Computed values

r2SCAN gives Zn$_2$BeHgS$_2$Se$_2$ (space group P2) (+3% [001]/[010] shear strain) a softest optical mode frequency at q = 0 (negative if unstable) of 47.61 1/cm.

r²SCAN+D3(BJ)-ATM gives NaBiZr$_{2}$O$_{6}$ (space group Imm2) (remark: without LO-TO splitting) a top zone-centre optical mode of 781 1/cm.

PBEsol predicts that Sc$_{3}$Ir$_{2}$Zn (space group P4/mmm) has a formation enthalpy of -0.82 eV/atom.

BLYP predicts that LiGaSTe (space group Cc) has an average volume per atom of 26.6 Å³ per atom.

HISS predicts that W$_{5}$Ag (space group Cmmm) has a θ$_{D}$ from the mean sound velocity of 310.9 K.

PBEsol predicts that MoAlB4 (space group P6/mmm) has a formation enthalpy of -0.21 eV/atom.

GFN1-xTB (tight binding) gives In$_{3}$GaN$_{4}$ (space group P$\bar{4}$3m) a softest optical mode frequency at q = 0 (negative if unstable) of 87.53 1/cm.

HLE16 predicts that CsY2TlTe4 (space group P-6m2) has a m$_{e}$* of 0.86 m_e.

Measurements on Ca3Cu2Zn2P4 (P-3m1) find a volume of 18.71 Å³/atom (diffraction). PBEsol gives Ca3Cu2Zn2P4 (space group P-3m1) an average volume per atom of 18.1 Å³ per atom.

PBEsol gives Al$_{4}$P$_{3}$As (space group P$\bar{4}$m2) (ε$_{biax}$ = +2% in the (001) plane) an elastic strain energy of 6.088 meV per atom and an average in-plane normal stress (+ tensile, − compressive) of 2.277 GPa.

SevenNet-0 (machine-learned potential) gives Ga$_{4}$NP$_{2}$As (space group Cm) (ε$_{biax}$ = +2.4% in the (001) plane) a softest optical mode frequency at q = 0 (negative if unstable) of 62.05 1/cm.

vdW-DF-cx gives TeS2 (space group C2) (+3.6% biaxial strain in the (100) plane) (remark: doubtful: it relaxed to a cell whose proportions differ from the given one's by over 8%) a calculated minimum direct energy gap of 0.560 eV.

PBEsol gives HfZrGe$_{2}$O$_{8}$ (space group Cm) a formation enthalpy of -2.56 eV/atom.

LDA predicts that Mg2AlSn (space group I4/mmm) has a density of states within about 0.2 eV of the Fermi energy of 0.388 states/eV per atom and a mean magnitude of the group velocity on the Fermi surface of 12.46 10⁵ m/s.

PBEsol predicts that MgIn$_{2}$ (space group C2/c) has a density of states within about 0.2 eV of the Fermi energy of 0.437 states/eV per atom, a ħω_p (directional average) of 7.750 eV and a directionally averaged resistivity–mean free path product of 9.596 10⁻¹⁶ Ω m².

r2SCAN gives Au$_{2}$CdSiS$_{4}$ (space group Pmn2$_{1}$) a softest optical mode frequency at q = 0 (negative if unstable) of 23.75 1/cm, a ⟨ε$_{∞}$⟩ of 6.514 and a n$_{∞}$ (orientational average) of 2.552.